{"compound": "BiGeSbSe4", "space_group": "Pm", "system": "Pm-ordered, unlike-pair fraction 67%", "method": "r²SCAN+rVV10", "a-axis lattice constant [angstrom]": 6.984, "cell parameter along the b axis [angstrom]": 4.030, "c-axis length [angstrom]": 13.47, "volumetric mass density [g/cm³]": 6.398, "avg. NN distance rNN [angstrom]": 2.776, "β (conventional cell) [degrees]": 99.97}
{"compound": "AgAlInSc", "space_group": "Pmmm", "system": "uniaxial strain ε = +0.75% along [010]", "method": "r2SCAN", "a-axis lattice constant [angstrom]": 4.282, "cell parameter along the b axis [angstrom]": 4.241, "c-axis length [angstrom]": 4.277, "volumetric mass density [g/cm³]": 6.300, "avg. NN distance rNN [angstrom]": 3.011, "shortest Ag nearest-neighbour distance [angstrom]": 3.011}
{"compound": "KOTl", "space_group": "C2/m", "system": "uniaxial strain ε = -1.2% along [010]", "method": "PBEsol", "a-axis lattice constant [angstrom]": 12.89, "cell parameter along the b axis [angstrom]": 3.561, "c-axis length [angstrom]": 6.259, "volumetric mass density [g/cm³]": 6.287, "avg. NN distance rNN [angstrom]": 2.448, "shortest Tl nearest-neighbour distance [angstrom]": 2.352, "experimental value": "KOTl (C2/m): a = 12.91, b = 3.625, c = 6.283 Å (on the paper's own axes)"}
{"compound": "Mg4Mo3N8W", "space_group": "Imm2", "system": "(001) in-plane biaxial strain of -1%", "method": "r2SCAN", "a-axis lattice constant [angstrom]": 2.883, "cell parameter along the b axis [angstrom]": 20.85, "c-axis length [angstrom]": 5.067, "volumetric mass density [g/cm³]": 7.427, "avg. NN distance rNN [angstrom]": 2.114, "shortest N nearest-neighbour distance [angstrom]": 2.107}
{"compound": "HfRuGe", "space_group": "Pnma", "system": "-0.5% biaxial strain in the (100) plane", "method": "r2SCAN", "a-axis lattice constant [angstrom]": 6.459, "cell parameter along the b axis [angstrom]": 4.116, "c-axis length [angstrom]": 7.372, "volumetric mass density [g/cm³]": 11.94, "avg. NN distance rNN [angstrom]": 2.584, "shortest Ru nearest-neighbour distance [angstrom]": 2.464}
{"compound": "RbCdCl2Br", "space_group": "P4/mmm", "system": "+1% uniaxial strain along [001]", "method": "HSE06", "a-axis lattice constant [angstrom]": 5.232, "c-axis length [angstrom]": 5.601, "volumetric mass density [g/cm³]": 3.776, "avg. NN distance rNN [angstrom]": 2.870, "shortest Cd nearest-neighbour distance [angstrom]": 2.616, "distance from Cd to its farthest first-shell neighbor [angstrom]": 2.801}
{"compound": "F6InNi", "space_group": "R-3", "system": "nonmagnetic calculation", "method": "PBEsol", "a-axis lattice constant [angstrom]": 5.094, "c-axis length [angstrom]": 13.62, "volumetric mass density [g/cm³]": 4.678, "avg. NN distance rNN [angstrom]": 1.887}
{"compound": "Ca2Cr3Ni3P6Sr", "space_group": "F222", "method": "r2SCAN", "a-axis lattice constant [angstrom]": 5.377, "cell parameter along the b axis [angstrom]": 11.32, "c-axis length [angstrom]": 16.13, "volumetric mass density [g/cm³]": 4.637, "avg. NN distance rNN [angstrom]": 2.415, "shortest Sr nearest-neighbour distance [angstrom]": 3.162}
{"compound": "Cu2Si2Zn", "space_group": "C2/m", "method": "r2SCAN", "a-axis lattice constant [angstrom]": 5.146, "cell parameter along the b axis [angstrom]": 6.396, "c-axis length [angstrom]": 4.574, "volumetric mass density [g/cm³]": 5.668, "avg. NN distance rNN [angstrom]": 2.395, "β (conventional cell) [degrees]": 104.6}
{"compound": "K2NaO4Sb", "space_group": "I-4", "method": "PBEsol", "a-axis lattice constant [angstrom]": 6.136, "c-axis length [angstrom]": 7.793, "volumetric mass density [g/cm³]": 3.248, "avg. NN distance rNN [angstrom]": 2.164}
{"compound": "As2HfMn2", "space_group": "I4/mmm", "system": "(110) in-plane biaxial strain of +0.5%", "method": "r2SCAN", "a-axis lattice constant [angstrom]": 3.991, "c-axis length [angstrom]": 9.300, "volumetric mass density [g/cm³]": 9.825, "avg. NN distance rNN [angstrom]": 2.433, "shortest Hf nearest-neighbour distance [angstrom]": 3.064, "distance from Hf to its farthest first-shell neighbor [angstrom]": 3.419}
{"compound": "Co3In3O14V2", "space_group": "Cm", "method": "PBE+U", "a-axis lattice constant [angstrom]": 10.70, "cell parameter along the b axis [angstrom]": 17.29, "c-axis length [angstrom]": 3.405, "β (conventional cell) [degrees]": 90.10}